Simulation summary

Al₂BiP (I-42d) | r²SCAN+rVV10 | calculated smallest direct band-gap energy E_g,dir 1.15 eV
Sr₂ZnN₂ (I4/mmm) | HSE06 | calculated smallest direct band-gap energy E_g,dir 1.67 eV | density 4.69 g/cm³ | energy above the convex hull of competing phases -112 meV per atom
Mg₈Hg₃MoS₁₂ (P1) | HSE06 | calculated smallest direct band-gap energy E_g,dir 1.23 eV
rhombohedral antimony selenide (R-3m) | HSE06 | calculated smallest direct band-gap energy E_g,dir 0.16 eV; vs measured: Sb2Se3 (orthorhombic, Pnma): smallest direct gap 1.17 eV (298 K)
HfGeTe₄ (Cmc2₁) | HSE06 | calculated smallest direct band-gap energy E_g,dir 0.92 eV | calculated electronic band gap E_g with SOC included 0.69 eV; vs measured: band gap 0.6 eV (UV-vis-NIR absorption)
RaB2O4 (Pbcn) | HSE06 | calculated smallest direct band-gap energy E_g,dir 6.00 eV
BiMgO₃ (R3) | HSE06 | calculated smallest direct band-gap energy E_g,dir 2.83 eV | calculated electronic band gap E_g with SOC included 2.16 eV | density 7.45 g/cm³ | energy above the convex hull of competing phases 96 meV per atom
CsCrO3Cl (Pnma) | HSE06 | calculated smallest direct band-gap energy E_g,dir 4.37 eV
double perovskite Ba₂YSbO₆ | HSE06 | calculated smallest direct band-gap energy E_g,dir 5.73 eV
K4Zn3F10 (I4/mmm) | HSE06 | calculated smallest direct band-gap energy E_g,dir 8.04 eV
CaBi₂O₆ (P-31m) | HSE06 | calculated smallest direct band-gap energy E_g,dir 2.83 eV | calculated electronic band gap E_g with SOC included 2.67 eV
Ba₂Ti₃O₈ (C2/m) | HSE06 | calculated smallest direct band-gap energy E_g,dir 4.37 eV